Task: estimate the rVV10 result for BaZnAsI in R-3m (remark: doubtful: the gap is so narrow that the bands may be crossed or inverted).
Answer: computed lowest direct band-gap energy E_dir 0.086 eV

Q: What does PBEsol give for orthorhombic perovskite LaYO3 (at 3 GPa)?
A: The static dielectric constant is 40.
As measured, LaYO3 (Pnma) has a static permittivity of 29 (film, La2O3 and Y2O3 combined 1:1).

Task: estimate the HSE06+D3(BJ) result for InS in R-3m (remark: doubtful: it includes the strain energy of another functional's geometry).
Answer: E_f -0.7 eV atom⁻¹
When InS (Pnnm) is measured, the formation enthalpy is -33 kcal/mol (298 K).

Q: What does SCAN give for LuNiZn4 in P-6m2?
A: The DOS within ~0.2 eV of E_F is 0.462 states/eV per atom.

Q: What does GAM give for TiNi2In in Fm-3m?
A: The E_f is -0.3 eV atom⁻¹.
As measured, it has a formation enthalpy of -114 kJ/mol (298 K, direct reaction calorimetry).

Task: estimate the PBEsol result for CaHfN2 in I4_1/amd.
Answer: volume per atom 13 Å^3/atom

Q: What does optB86b-vdW give for BaSrPtCl in P2_1/m (remark: doubtful: it includes the strain energy of another functional's geometry)?
A: The E_f is -1.5 eV atom⁻¹.

Task: estimate the HSE06+BSE result for SrCaAlTaO6 in F-43m.
Answer: E_B of the lowest-lying direct exciton 0.683 eV and index of refraction n at a wavelength of 589 nm accounting for electron-hole attraction 2.127

Q: What does HSE06 give for TiPd7 in I4/mmm (+1.2% isotropic strain within the (100) plane)?
A: The volume per atom is 15 Å^3/atom.

Q: What does PET-OMAD-S (machine-learned potential) give for IrRh3In4 in Im-3m?
A: The volume per atom is 16 Å^3/atom.

Task: estimate the HSEsol result for PbSi3CGe3 in Pmm2 (remark: doubtful).
Answer: computed energy band gap 0.5 eV

Q: What does r2SCAN give for W2MoGeC4 in P3m1 (+0.5% isotropic strain within the (11-20) plane)?
A: The lattice parameter a is 3.182 Å, the lattice parameter c is 11.59 Å, the ρ_calc is 9.600 g cm⁻³, the mean NN distance is 1.993 Å, the shortest bond length from C to its first coordination sphere is 1.944 Å and the longest C bond length in the first coordination shell is 2.099 Å.

Task: estimate the PET-OMAD-S (machine-learned potential) result for Ga4BiSb3 in P-43m.
Answer: isotropic aggregate V_S 1.973 km/s and elastic Debye temperature θ_D 212.4 K

Q: What does r2SCAN give for Ba2RhVO6 in Fm-3m (remark: doubtful)?
A: The effective mass of electrons is 0.32 m_0.

Q: What does r2SCAN+D4 give for Ba4PoTe3 in Pm-3m (+2.4% isotropic strain within the (001) plane)?
A: The static dielectric constant is 13.

Task: estimate the PBEsol result for CsI in Fm-3m.
Answer: volume per atom 56 Å^3/atom
In experiments on CsI (Pm-3m), the volume is 47.62 Å³/atom (diffraction).

Q: What does r2SCAN give for V2CGe in P63/mmc (at 9 GPa)?
A: The volume per atom is 11 Å^3/atom.

Task: estimate the LDA (VWN) result for Ga2Se2Te in R-3m.
Answer: DOS within ~0.2 eV of E_F 0.296 states/eV per atom

Q: What does SevenNet-l3i5+D3(BJ) (machine-learned potential) give for LuZn3InO6 in R3m?
A: The C44 is 39.99 GPa, the VRH Poisson's ratio is 0.355, the longitudinal acoustic velocity (polycrystalline average) is 5.424 km/s, the isotropic aggregate V_S is 2.574 km/s and the elastic Debye temperature θ_D is 364.8 K.

Task: estimate the DD-RSH-CAM result for Na2AcLuSe4 in P2/m.
Answer: computed energy band gap 3.4 eV

Q: What does HSE06 give for MnPt3O6 in Cmmm (remark: not the ground state)?
A: The E_f is -0.9 eV atom⁻¹.

Q: What does PET-MAD-S 1.6 (machine-learned potential) give for Zn7Al in Fm-3m?
A: The volume per atom is 15 Å^3/atom.

Q: What does HSE06 give for Ba5Se4Te in Immm?
A: The computed lowest direct band-gap energy E_dir is 2.668 eV, the m_h* (harmonic average over directions) is 0.520 m_0, the polycrystalline shear modulus in the Voigt-Reuss-Hill approximation is 21.37 GPa, the modulus of elasticity (Hill average) is 53.52 GPa, the VRH Poisson's ratio is 0.252 and the longitudinal acoustic velocity (polycrystalline average) is 3.611 km/s.

Q: What does DD-r2SCANH give for ordered CsCuTe0.75Se0.25 in Cm?
A: The computed energy band gap is 3.3 eV.

Q: What does PBEsol+SOC give for ZnMnSn in P4/nmm (in the MgMnSn lattice)?
A: The DOS within ~0.2 eV of E_F is 0.751 states/eV per atom, the maximum atom-resolved spin moment is 3.529 μ_B and the maximum absolute site-resolved orbital moment m_orb is 0.019 μ_B.

Q: What does PBEsol give for Sr2Sc2Si2O in I4/mmm?
A: The lowest Γ-point phonon frequency excluding acoustic modes (imaginary reported as negative) is 104.9 cm-1.

Q: What does r2SCAN give for ordered YGa1.5Al1.5 in Pmmm?
A: The computed energy band gap is 0.0 eV.

Task: estimate the r2SCAN result for LuWO4 in P2/c.
Answer: shortest bond length from Lu to its first coordination sphere 2.223 Å and longest Lu bond length in the first coordination shell 2.289 Å

Task: estimate the SCAN result for Zr2TaSiC4 in P3m1 (-1.5% isotropic strain within the (11-20) plane).
Answer: DOS within ~0.2 eV of E_F 0.382 states/eV per atom

Q: What does PBEsol give for Sc6NiPd2Zn3 in Cmmm?
A: The longitudinal acoustic velocity (polycrystalline average) is 5.186 km/s, the isotropic aggregate V_S is 2.725 km/s and the elastic Debye temperature θ_D is 350.5 K.

Task: estimate the PBEsol result for RbCdInBr6 in P312 (in the RbCdInCl6 lattice) (remark: without LO-TO splitting).
Answer: ω_max(Γ) 210 cm-1

Task: estimate the DD-r2SCANH result for ZnSiF6 in Fm-3m.
Answer: computed energy band gap 13.0 eV